First-principles data

Crystal  Symmetry  System  Method  Remark  Result  expt.
cubic caesium lead chloride  Pm3̄m, No. 221  -  r2SCAN+D3(BJ)  -  hole mass (harmonic mean over directions) 0.206 m_e  -
K2PtSeS  Pmmm  -  LDA  -  longest distance from Pt to its first shell of neighbours 2.443 Å  -
O1-NiO2  P-3m1  -  r2SCAN0  -  computed smallest direct gap 3.520 eV  -
ReTlS₄  I4₁/amd, No. 141  -  SCAN  -  computed smallest direct gap 1.198 eV  -
Cu3Au-type Ni₃Pt  -  -  PBEsol  -  volume 11.7 Å³/atom  -
WGe₂ (tungsten digermanide)  I4/mmm, No. 139  -  MACE-MPA-0 (machine-learned potential)  -  volume 15.5 Å³/atom  -
GaB₂AsSb₂  Imm2, No. 44  -  TPSS  -  computed band gap 0.34 eV  -
Na₃BS₃ (sodium orthothioborate)  C2/c, No. 15  -  PBEsol  without LO-TO splitting  highest zone-center phonon frequency 797 cm-1  -
HfC  P3m1  -  rev-vdW-DF2  -  density 11.18 g/cm³; mean distance to the nearest neighbour 2.042 Å; lattice constant a 3.198 Å; lattice constant c 9.589 Å; mean distance from the Hf site to its first shell of neighbours 2.146 Å  HfC (Fm-3m): density 12.6 g/cm³ (theoretical density)
GaAlO3  Cm  -  PBEsol  -  computed band gap 3.11 eV  GaAlO3 (alloy, R-3c): band gap 6.45 eV (film, XPS energy-loss onset)
Ti₄HfN₅  R3̄m, No. 166  -  r²SCAN  -  volume 9.9 Å³/atom  -
TiZrBa₂O₆  P4/mmm, No. 123  external pressure of 10 GPa  PBE  -  lattice constant a 4.074 Å; lattice constant c 8.081 Å; density 6.312 g/cm³; mean distance to the nearest neighbour 2.160 Å; shortest distance from Zr to its first shell of neighbours 2.037 Å; longest distance from Zr to its first shell of neighbours 2.111 Å  -
Al₂SeS  -  two-dimensional (2D) nanosheet, lattice fixed to that of Ga₂SeS  HSE06  -  computed band gap 2.75 eV  -
La₂Ti₂O₇ (lanthanum dititanate)  Cmc2₁, No. 36  uniaxial strain ε = -1.2% along [010]  PBEsol  doubtful  hole mass (harmonic mean over directions) 3.659 m_e  -
GaFeO3  R-3  -3% uniaxial strain along [1-100]  PET-OMat-S (machine-learned potential)  -  energy relative to the unstrained cell 7.347 meV/atom; uniaxial stress, positive in tension -7.739 GPa  -
In6GaAlAs8  Pm  -  PBEsol  -  volume 26.9 Å³/atom  -
Cu₃AgO₂  R3̄m, No. 166  external pressure of 8 GPa  B3LYP  -  computed band gap 2.30 eV  -
Cu₂FeSnSe₄ (copper iron tin selenide)  Fmm2, No. 42  -1.6% biaxial strain parallel to (100)  PBEsol  -  net magnetic moment 0.00 μB/atom  -
Zn₂SrN₂  P2/m, No. 10  uniaxial strain ε = -1.6% along [100]  r²SCAN  -  volume 14.8 Å³/atom  -
AlInSb₂  I4̄2d, No. 122  +3% biaxial strain parallel to (001)  PW91  -  computed band gap 0.18 eV  -
AlGa₃Sb₄  P3m1, No. 156  -  PET-OMAD-S+D3(BJ) (machine-learned potential)  -  shear modulus (Hill average) 26.66 GPa; Young's modulus (Hill average) 68.63 GPa; elastic constant C11 92.12 GPa; elastic constant C12 40.36 GPa; elastic constant C13 27.90 GPa; elastic constant C33 106.8 GPa  -
NaF (sodium fluoride)  Fm3̄m, No. 225  lattice fixed to that of AgF  LDA (VWN)  -  computed band gap 5.23 eV  unstrained NaF (Fm-3m): optical gap 10.6 eV (lowest absorption peak)
TaTeSe  -  two-dimensional (2D) nanosheet  LDA  -  density of states within about 0.2 eV of the Fermi level 0.909 states/eV per atom  -
HfO₂ (hafnium dioxide)  -  two-dimensional (2D) nanosheet, lattice fixed to that of PtO₂  HSE06@PBE  -  ionization energy 9.38 eV  -